Computed values

DFT-LDA predicts that Y2GeSiO7 [Cm, no. 8] (+1.5% uniaxial strain along [001]) has a CBM effective mass of 0.47 m₀.

GGA-PBE predicts that In2NAs [R3m, no. 160] has an a of 3.929 Å, a cell parameter along the c axis of 20.01 Å, a ρ_calc of 5.933 g/cm³, an average nearest-neighbor distance ⟨d_NN⟩ of 2.322 Å, a shortest center-to-vertex distance in the In coordination polyhedron of 2.185 Å and a longest In–neighbour distance in the first coordination sphere of 2.339 Å.

GGA-PBE predicts that NaLiTaNbO6 [R3, no. 146] (+1.5% biaxial strain in the (0001) plane) has a calculated E_g^dir of 3.201 eV.

GGA-PBE predicts that Mg6As3Bi [R-3m, no. 166] (-0.75% biaxial strain in the (0001) plane) has a calculated E_g of 0.00 eV.

GFN1-xTB (tight binding) predicts that Si6C5Ge [P3m1, no. 156] (at 3 GPa) has a density of states within about 0.4 eV of the Fermi energy of 0.184 states/eV per atom.

GGA-PBE predicts that Zr2Ni2ZnGe (zirconium nickel zinc germanide) [Amm2, no. 38] (-1% uniaxial strain along [010]) has a net magnetic moment μ of 0.14 μB per atom.

GGA-PBE gives SrMgH4 (strontium magnesium hydride) [Cmc21, no. 36] an a of 3.958 Å, a b-axis length of 13.57 Å, a cell parameter along the c axis of 5.615 Å, a ρ_calc of 2.555 g/cm³, an average nearest-neighbor distance ⟨d_NN⟩ of 2.011 Å and a shortest center-to-vertex distance in the Sr coordination polyhedron of 2.437 Å. When it is measured, a = 3.966, b = 13.685, c = 5.575 Å (295 K, neutron powder diffraction, on the paper's own axes).

GGA-PBEsol predicts that Li2TaSbO6 [R3, no. 146] (+1.5% shear strain between [0001] and [11-20]) has a strain energy E_s of 0.928 meV per atom and a shear stress component of 1.863 GPa.

EAM (force field) gives TaWCo6 [P-6m2] (+2.4% uniaxial strain along [11-20]) a volume per atom of 12.2 Å^3/atom.

PET-MAD-S 1.6 (machine-learned potential) predicts that zinc-blende GaAs [F-43m] has a volume per atom of 22.8 Å^3/atom. Experiment gives it a volume of 22.59 Å³/atom (diffraction).

rev-vdW-DF2 predicts that BSb [P-6m2, no. 187] has a volume per atom of 22.9 Å^3/atom.

PET-OMAD-S (machine-learned potential) predicts that cubic SrTiO3 [Pm-3m, no. 221] (+1.6% uniaxial strain along [111], other dimensions held) (remark: without LO-TO splitting) has a highest Γ-point phonon frequency of 513 1/cm. Experiment gives unstrained SrTiO3 (cubic perovskite, Pm-3m) a highest zone-centre phonon of 546 cm⁻¹ (earlier experimental reports).

GGA-PBE predicts that B2 CuZr (+1% biaxial strain in the (111) plane) has a volume per atom of 17.7 Å^3/atom.

DFT-LDA gives LaNbO4 (lanthanum niobium oxide) [P-4m2, no. 115] a ΔE_f of -3.18 eV atom⁻¹.

GGA-PBEsol gives the Zr-Nb compound ZrNb3 [Cmmm, no. 65] (-1.2% biaxial strain in the (001) plane) a density of states within about 0.2 eV of the Fermi energy of 1.572 states/eV per atom, an average Fermi velocity of 3.606 10⁵ m/s, a strain energy E_s of 1.656 meV per atom and an average in-plane stress (σ_xx + σ_yy)/2 (tensile > 0) of -1.159 GPa.

GGA-PBE predicts that Mg14CdSb (magnesium cadmium antimonide) [P-6m2, no. 187] has a volume per atom of 22.7 Å^3/atom.

LAK predicts that a sheet of TiSn2S6 (titanium tin sulfide) has an electron affinity of 5.79 eV.

HSE gives VPtS4 [P2/m] (at 1 GPa) a largest single-site spin moment (m_max) of 1.149 Bohr magnetons.

r²SCAN gives a sheet of NbWTe4 a density of states within about 0.2 eV of the Fermi energy of 0.585 states/eV per atom.

PBE+U gives Cr2Ge2O7 [C2/m, no. 12] an a of 6.196 Å, a b-axis length of 8.731 Å, a cell parameter along the c axis of 4.944 Å and a β angle of the conventional unit cell of 100.6 deg.

HSE06@PBE gives InGaAl2N4 (indium gallium aluminum nitride) [Pm, no. 6] a calculated E_g^dir of 2.719 eV.

r2SCAN+rVV10 gives the Tm-Fe-In compound TmFe2In [Fm-3m, no. 225] (remark: doubtful) a volume per atom of 17.2 Å^3/atom.

SevenNet-0 (machine-learned potential) predicts that LiAg2F6 (lithium silver fluoride) [P321, no. 150] has a ΔE_f of -1.44 eV atom⁻¹.

GGA-PBEsol predicts that the Y-Sc-Au-Ga compound YScAuGa [P-43m, no. 215] (at 1.5 GPa) has a calculated E_g of 0.00 eV.

r2SCAN+rVV10 gives Li12Mn4SO11 [Amm2, no. 38] (remark: not the ground state) a largest single-site spin moment (m_max) of 3.093 Bohr magnetons.

PET-OMat-S+D3(BJ) (machine-learned potential) predicts that Na3AlP2 (sodium aluminum phosphide) [C2/c, no. 15] (-1.5% biaxial strain in the (001) plane) has a strain energy E_s of 1.526 meV per atom and an average in-plane stress (σ_xx + σ_yy)/2 (tensile > 0) of -0.785 GPa.

r²SCAN gives Pb2SSe [P4/mmm, no. 123] (at 3 GPa) a volumetric change of -4.840 %.

GFN1-xTB (tight binding) gives NbWMo2S8 [Imm2] (+1.5% biaxial strain in the (010) plane) a density of states within about 0.4 eV of the Fermi energy of 0.315 states/eV per atom.

HSE06@PBE predicts that cubic SnHfO3 has a calculated E_g of 2.76 eV.

GGA-PBEsol predicts that CrMoN2 (chromium molybdenum nitride) [Pmm2, no. 25] has a volume per atom of 8.9 Å^3/atom.

HSE06@PBE gives TlI-type SnS a calculated E_g^dir of 1.011 eV. Experiment gives SnS (orthorhombic, Pnma) a smallest direct gap of 1.3 eV.

PBE0@PBE predicts that a sheet of In2TeSe (remark: doubtful) has an electron affinity of 3.72 eV.